Computed values

cubic Al$_2$CoRh [Fm-3m] by HSE => V/N 12 Å³/atom
orthorhombic Cs$_2$S$_2$Se [Cmc2$_1$], -2% uniaxial strain along [001] by r²SCAN => V/N 35 Å³/atom
triclinic C$_9$H$_5$N [P-1], at 2 GPa by r2SCAN+D3(BJ) => V/N 9 Å³/atom [lab value: C9H5N (P-1) at ambient pressure: volume = 11.28 Å³/atom (120 K, diffraction)]
tetragonal Cs$_2$F$_7$Fe$_2$Rb [I4/mmm] by PBE+U => V/N 18 Å³/atom
rhombohedral Al$_3$CuPt$_3$ [R3m] by GGA-PBEsol => V/N 15 Å³/atom
rhombohedral C$_6$H$_{18}$B$_3$Cl$_6$N$_3$Pb$_3$ [R3c] by rVV10 => V/N 14 Å³/atom
rhombohedral Hg$_3$MgS$_2$Se$_2$ [R3m] by MACE-MPA-0 (machine-learned potential) => V/N 28 Å³/atom
tetragonal BaIrPtSi$_2$ [I-4m2] by LDA => V/N 20 Å³/atom
tetragonal Fe$_5$MnNi$_2$ [P4$_2$/mmc] by PET-OMat-S (machine-learned potential) => V/N 11 Å³/atom
orthorhombic CoY$_3$ [Cmcm], at 6 GPa by SG4 => V/N 23 Å³/atom
trigonal OTi$_6$ [P-31m] by r²SCAN => V/N 15 Å³/atom [lab value: volume = 15.43 Å³/atom (diffraction)]
monoclinic AlCo$_4$InZr$_4$ [C2/m] by MACE-MPA-0 (machine-learned potential) => V/N 17 Å³/atom
tetragonal In$_2$Pt$_5$Sc [I4/mmm] by GGA-PBEsol => V/N 16 Å³/atom
Ni8AgAu3 [P-6m2] by optPBE-vdW => V/N 14 Å³/atom
Y8Pd [P-62m] by GGA-PBEsol => V/N 29 Å³/atom
orthorhombic BaHfS$_4$Sr [Cmmm], +1% biaxial strain in the (001) plane by r2SCAN+SOC => V/N 27 Å³/atom
orthorhombic Al$_4$As$_3$Ga$_4$P$_5$ [Pmm2] by SevenNet-0 (machine-learned potential) => V/N 22 Å³/atom
orthorhombic Mn$_4$SSe$_2$Te [Pmm2], at 2 GPa by SevenNet-l3i5 (machine-learned potential) => V/N 25 Å³/atom
triclinic AlGa$_4$NP$_4$ [P1] by GFN1-xTB (tight binding) => V/N 20 Å³/atom
AgCu2F4 [P-42m], at 1 GPa by GGA-PBEsol => V/N 16 Å³/atom
hexagonal ordered GaSb$_{0.25}$P$_{0.75}$ [P6$_3$mc] by GGA-PBEsol => V/N 22 Å³/atom
monoclinic Cu$_3$Ir [C2/m] by r²SCAN => V/N 12 Å³/atom
CaLaBiZrO6 [R3] by r²SCAN => V/N 15 Å³/atom
orthorhombic BaGe$_2$Ru$_2$ [Fddd] by PET-OMAD-S (machine-learned potential) => V/N 21 Å³/atom
C4H10N12O8 [C2/c], at 6 GPa by r2SCAN+D3(BJ) => V/N 8 Å³/atom [lab value: C4H10N12O8 (C2/c) at ambient pressure: volume = 10.27 Å³/atom (296 K, diffraction)]
rhombohedral ordered Sn$_{0.4}$Si$_{0.2}$Ge$_{0.4}$ [R3m], +1.2% biaxial strain in the (0001) plane by SevenNet-0 (machine-learned potential) => V/N 28 Å³/atom
rhombohedral NiPd$_3$Sb$_6$Sn$_2$ [R-3], +1% biaxial strain in the (10-10) plane by GGA-PBEsol => V/N 22 Å³/atom
monoclinic K$_3$SeTaTe$_3$ [Cm], Cm order with 50% unlike pairs by SevenNet-0 (machine-learned potential) => V/N 38 Å³/atom
YScIn2N4 [R3m], +2% biaxial strain in the (0001) plane by GGA-PBEsol => V/N 13 Å³/atom
triclinic C$_{26}$H$_{10}$N$_4$ [P-1], at 6 GPa by r2SCAN+rVV10 (remark: doubtful: the cell isn't fully relaxed) => V/N 9 Å³/atom [lab value: C26H10N4 (P-1) at ambient pressure: volume = 12.45 Å³/atom (100 K, diffraction)]
montroydite (HgO) [Pnma], -0.75% uniaxial strain along [100] by rev-vdW-DF2 => V/N 17 Å³/atom [lab value: unstrained HgO (Pnma): volume = 16.07 Å³/atom (diffraction)]
monoclinic Al$_2$CoCu$_6$Pt$_3$ [Cm] by r²SCAN => V/N 13 Å³/atom